Computed values

compound, space group, case, theory, remark, electron effective mass m* [m0], measured
FePSe, #14, "+1.5% [001] uniaxial strain, lateral dimensions fixed", HSE06 hybrid DFT, -, 2.44, -
ordered Mg0.5Cd0.25Zn0.25O, #156, -, rSCAN, -, 0.30, -
MgCa4Te5, #166, at 6 GPa, DFT (PBEsol), -, 0.31, -
CdTl2SiS4, #121, -, GLLB-SC, -, 0.43, -
ordered Al0.25Ga0.75SBr, #8, at the lattice parameters of AlGa3S4I4, HSE06+D3, -, 0.45, -
Ag3TiF7, R3m, -, revTPSS, -, 0.64, -
Tl3ClBr2, #164, -, HSEsol+SOC, doubtful, 0.30, -
AgScBa2O4, #123, -, mBJ, doubtful, 1.81, -
GaAgGeSe4, #82, -, vdW-DF-C09, -, 0.12, -
C8H8OS2, #2, "biaxial ε_∥ = +1%, (001) plane", HSE06+D3(BJ), -, 4.37, -
ordered MoOI0.5Cl3.5, #1, at 1 GPa, r²SCAN+rVV10, -, 1.37, -
CH4N2Se, #129, -, r²SCAN+D3(BJ), -, 0.76, -
ordered In0.5Ga0.5P, #156, "biaxial ε_∥ = +1.5%, (0001) plane", HSE06 hybrid DFT, -, 0.18, "In0.5Ga0.5P (alloy, F-43m): electron mass 0.092 m_e (film, optically detected cyclotron resonance)"
CO2, P42/mnm, -, DFT-LDA, -, 0.87, -
SnZr2S6, #164, "biaxial ε_∥ = -2.4%, (0001) plane", AK13, -, 0.73, -
Sc3Ga2N5, I-4m2, -, MGGAC, -, 0.83, -
Cd5BeS4Te2, #156, -, r2SCAN meta-GGA, doubtful: the gap is so narrow that the bands may be inverted, 0.13, -
2H-tungsten(IV) selenide, #194, +3.38% shear deformation between [1-100] and [11-20], r²SCAN+rVV10, doubtful, 0.51, -
VNa3Te4, #215, at the lattice parameters of Ag3VTe4, DFT (PBEsol), -, 1.36, -
PdTeBr, #12, -, TASK, -, 0.35, -
Rb2InBiBr6, Fm-3m, -, r2SCAN meta-GGA, -, 0.14, -
BeCdMg4S6, #10, -, TASK, -, 0.37, -
C4H8N2O2Se, P-1, -0.5% biaxial strain in the (010) plane, HSE06+D3, doubtful, 3.43, -
HfCu2SSe2, #12, -, BEEF-vdW, doubtful, 0.35, -
AuYO2, #194, -, DFT (PBEsol), -, 0.43, -
SeOF2, Pca21, -, rev-vdW-DF2, doubtful, 0.95, -
SnPbTe2, #2, -, r²SCAN+rVV10, -, 0.19, -
SnTeS4, #10, +4.5% shear deformation between [100] and [010], HSE06+D3, -, 0.45, -
Al2GaScO6, #164, at the lattice parameters of ScInAl2O6, r2SCAN meta-GGA, -, 0.44, -
C8H16N2O8S2, P-1, -1.5% uniaxial strain along [001], HISS, doubtful, 3.68, -
C6H4ClNO2, #2, at 1.5 GPa, DFT-LDA, -, 1.36, -
ordered Ga0.625Al0.375Se0.625S0.375, #156, -, rev-vdW-DF2, -, 0.53, -